PBE predicts that PtCuAl (P3m1) has an electronic density of states near the Fermi level (within about 0.2 eV) of 0.445 states/eV per atom. PBEsol predicts that the Pd-Ni compound PdNi2 (P63/mmc, no. 194) (at a pressure of 5 GPa) has a volume strain ε_V of -2.366 %. r²SCAN+rVV10 predicts that SnGeSSe (Pm, no. 6) (+3% (001) biaxial strain) (remark: doubtful) has a direction-averaged hole mass m_h (harmonic mean) of 0.471 m_0. HSE06@PBE predicts that Mo4S5Se3 (Pm, no. 6) (-0.8% (001) biaxial strain) has a computed energy band gap of 1.23 eV. RPBE gives B2NP (R3m) (+1.5% biaxial strain in the (0001) plane) a ΔE vs. the undeformed cell of 5.989 meV per atom and a mean biaxial stress (tension positive) of 7.027 GPa. r2SCAN predicts that NbWTi2O8 (niobium tungsten titanium oxide) (Pm, no. 6) has a V/N of 11.0 Å^3/atom. MACE-MPA-0 (machine-learned potential) predicts that Sr2CoMnO5 (strontium cobalt manganese oxide) (P4/mmm, no. 123) (+1.2% uniaxial strain parallel to [001]) has a ΔE vs. the undeformed cell of 0.995 meV per atom and a uniaxial stress σ (positive in tension) of 2.004 GPa. PBE gives Pd (Fm-3m) an electronic density of states near the Fermi level (within about 0.2 eV) of 2.245 states/eV per atom and a ⟨v_F⟩ of 2.729 10⁵ m/s. r2SCAN gives the Ta-W-Ru compound TaWRu (Amm2, no. 38) a V/N of 15.9 Å^3/atom. PBEsol gives ScInN2 (scandium indium nitride) (R-3m, no. 166) (+1.5% (0001) biaxial strain) a V/N of 12.1 Å^3/atom. In experiments on unstrained ZrGeO4 (I41/a), the volume is 10.41 Å³/atom (diffraction). rigid-ion Morse (force field) predicts that ZrGeO4 (I-4m2, no. 119) (+3% (110) biaxial strain) (remark: doubtful: it relaxed to a cell whose proportions differ from the given one's by over 8%) has a V/N of 12.7 Å^3/atom. PBE gives GaAlAs2 (gallium aluminum arsenide) (R3m, no. 160) (cell parameters taken from GaAlP2) an average nearest-neighbor distance of 2.384 Å and a mean As-site bond distance (CN = 4) of 2.386 Å. r2SCAN predicts that KNiPS4 (P42/mnm, no. 136) (+1% (001) biaxial strain) has an electron band mass of 1.11 m_0. PBEsol gives SbPS4 (P3m1, no. 156) (remark: doubtful: it includes the strain energy of another functional's geometry) a ΔH_f of -0.05 eV atom⁻¹. LDA predicts that the Mn-Co compound Mn3Co4 (R-3m, no. 166) (-1% (0001) biaxial strain) has an a of 2.369 Å, a length of lattice vector c of 41.55 Å, a ρ of 9.881 g/cc, an average nearest-neighbor distance of 2.369 Å, a shortest Co–X distance (X in the first shell) of 2.369 Å and a distance from Co to its farthest first-shell neighbor of 2.437 Å. LDA gives Be2YN2Cl (P-6m2, no. 187) (-0.8% (0001) biaxial strain) (remark: doubtful) a direction-averaged hole mass m_h (harmonic mean) of 1.091 m_0.